Simulation summary

ordered Ga₀.₂₅Al₀.₇₅As (P3m1, #156) by GFN1-xTB (tight binding) -> average volume per atom 22.2 Å^3/atom
Cd₄STeSe₂ (Pc, #7) by PBEsol -> average volume per atom 28.6 Å^3/atom
Mo2PtNi (Cmmm) by r2SCAN -> average volume per atom 14.2 Å^3/atom
PbGeS2 (Amm2) by r²SCAN+rVV10+SOC -> average volume per atom 22.6 Å^3/atom
B1 PbS, +1% uniaxial strain along [110] by PBEsol -> average volume per atom 25.7 Å^3/atom; vs observed: unstrained PbS (Fm-3m): volume = 25.91 Å³/atom (150 K, diffraction)
AuInSn (Ima2, #46) by r2SCAN -> average volume per atom 22.9 Å^3/atom
RuCd2 (I4/mcm) by optB86b-vdW -> average volume per atom 19.1 Å^3/atom
PrRuSi (P4/nmm, #129) by PET-OMat-S (machine-learned potential) -> average volume per atom 21.0 Å^3/atom; vs observed: volume = 20.15 Å³/atom (diffraction)
SrCaNCl (P3̄m1, #164) by PET-OMat-S (machine-learned potential) -> average volume per atom 21.4 Å^3/atom
LuScIn (P4/nmm, #129) by PBEsol -> average volume per atom 25.0 Å^3/atom
CdHgZn₂Se₄ (Cm, #8), +1% uniaxial strain along [100] by PBEsol -> average volume per atom 25.3 Å^3/atom
Ti₄IrAg (P4/mmm, #123), at 4 GPa by r²SCAN+SOC -> average volume per atom 15.9 Å^3/atom
Mg4TaPN6 (Cm) by r2SCAN -> average volume per atom 12.1 Å^3/atom
PdSe (P4₂/mmc, #131), at 1.5 GPa by vdW-DF2 -> average volume per atom 24.6 Å^3/atom; vs observed: PdSe (P42/mbc) at ambient pressure: volume = 19.50 Å³/atom (153 K, diffraction)
Ca2In3GaTe8 (Pm), +2.4% biaxial strain in the (010) plane by BLYP -> average volume per atom 40.3 Å^3/atom
TiSSe (P3m1) by rVV10 -> average volume per atom 21.0 Å^3/atom
MgV₂O₆ (C2/m, #12), +1.6% biaxial strain in the (001) plane by r2SCAN (remark: doubtful: this method may have relaxed the cell to another structure than the given one) -> average volume per atom 13.2 Å^3/atom; vs observed: unstrained MgV2O6 (C2/m): volume = 11.28 Å³/atom (diffraction)
K₂H₂S (C2/c, #15) by r²SCAN+SOC -> average volume per atom 20.5 Å^3/atom
TaPd₂ (Immm, #71), -2.25% biaxial strain in the (100) plane by SCAN+rVV10 -> average volume per atom 15.1 Å^3/atom; vs observed: unstrained TaPd2 (Immm): volume = 15.36 Å³/atom (diffraction)
Ag2InBS4 (I-4) by r2SCAN -> average volume per atom 20.2 Å^3/atom
KAgAu2Se2 (C2/m) by PBEsol -> average volume per atom 27.3 Å^3/atom
Ru₂AlGe (P4/mmm, #123) by LAK -> average volume per atom 13.7 Å^3/atom
YNbO₄ (P2/c, #13), at 5 GPa by PBEsol -> average volume per atom 11.7 Å^3/atom; vs observed: YNbO4 (C2/c) at ambient pressure: volume = 12.22 Å³/atom (diffraction)
ScIn (P4/mmm, #123) by r²SCAN+SOC -> average volume per atom 22.3 Å^3/atom
Ag2BC2 (I4/mmm) by r2SCAN -> average volume per atom 12.7 Å^3/atom
LaPt₂Si (R3̄m, #166) by vdW-DF2 -> average volume per atom 22.3 Å^3/atom
LiAgAl₂S₄ (I4̄2m, #121) by r2SCAN -> average volume per atom 20.4 Å^3/atom
Ta₄Nb₃ (I4/mmm, #139) by HSE06 -> average volume per atom 18.0 Å^3/atom
CsRbHCl (R3m), -0.8% biaxial strain in the (0001) plane by LC-ωPBE -> average volume per atom 34.8 Å^3/atom
rocksalt NaF (Fm3̄m, #225), +3% biaxial strain in the (111) plane by LDA -> average volume per atom 11.9 Å^3/atom; vs observed: unstrained NaF (Fm-3m): volume = 12.44 Å³/atom (303 K, diffraction)
In4AlPAs4 (Imm2) by HSEsol -> average volume per atom 26.0 Å^3/atom
LiCaSeCl (R3m, #160) by r2SCAN -> average volume per atom 30.0 Å^3/atom